Computed values

WC gives Al2Te3 in Imm2 (remark: doubtful) an average electron effective mass of 0.29 mₑ. DFT-PBEsol predicts that Au₂CuPbTe₄ in No. 121 has an average DOS within approximately ±0.2 eV of the Fermi level of 0.523 states/eV per atom. r2SCAN+SOC gives Pt5Zn3 in Pbam a formation enthalpy of -0.45 eV/atom. DFT-PBEsol predicts that Mg₂BeCd₃Te₆ in No. 156 (-1.5% biaxial strain in the (0001) plane, other dimensions held) has an average electron effective mass of 0.12 mₑ. mBEEF predicts that Na2LuScTe4 in P2/m has an orientationally averaged effective hole mass (harmonic average) of 0.341 mₑ. DFT-r2SCAN gives Ni12AlAgCu2 in P-1 an atomic volume of 11.2 Å^3/atom. r2SCAN+rVV10 gives V₂Se₃Te in No. 187 a magnetization M of 0.34 μB per atom. HSE12 gives K₂HgTiSe₄ in No. 121 a computed smallest direct gap of 3.155 eV and an orientationally averaged effective hole mass (harmonic average) of 1.150 mₑ. DFT-HSE06 gives NiPtO4 in P-3m1 (-2% uniaxial strain along [0001]) a computed smallest direct gap of 1.580 eV and an orientationally averaged effective hole mass (harmonic average) of 2.060 mₑ. PET-OMAD-S (machine-learned potential) gives AgCd₅ in No. 123 a lowest zone-centre optic mode frequency (negative when imaginary) of 24.14 cm-1. DFT-r2SCAN gives TaW₂ in No. 227 an average DOS within approximately ±0.2 eV of the Fermi level of 0.768 states/eV per atom, an arithmetic mean of the Voigt and Reuss shear moduli of 95.11 GPa, a Young's modulus (Voigt–Reuss–Hill average) of 255.5 GPa, a C11 of 366.1 GPa, a C12 of 224.8 GPa and a C44 of 116.1 GPa. HISS gives Pb₄HgSTe₄ in No. 107 a computed band-gap energy of 0.00 eV. mBEEF predicts that BaCa2Sc4O9 in R-3m has a formation enthalpy of -3.47 eV/atom. PBEsol+D3(BJ) gives CuSe in R3m an average DOS within approximately ±0.2 eV of the Fermi level of 0.686 states/eV per atom. Experiment gives SrTiO3 (I4/mcm) at ambient pressure a volume of 11.84 Å³/atom (diffraction). DFT-r2SCAN gives tetragonal SrTiO3 in I4/mcm (at 3 GPa) an atomic volume of 11.8 Å^3/atom. r2SCAN+rVV10 predicts that Hf₃ZrSe₃Te₅ in No. 156 has a computed band-gap energy of 0.00 eV.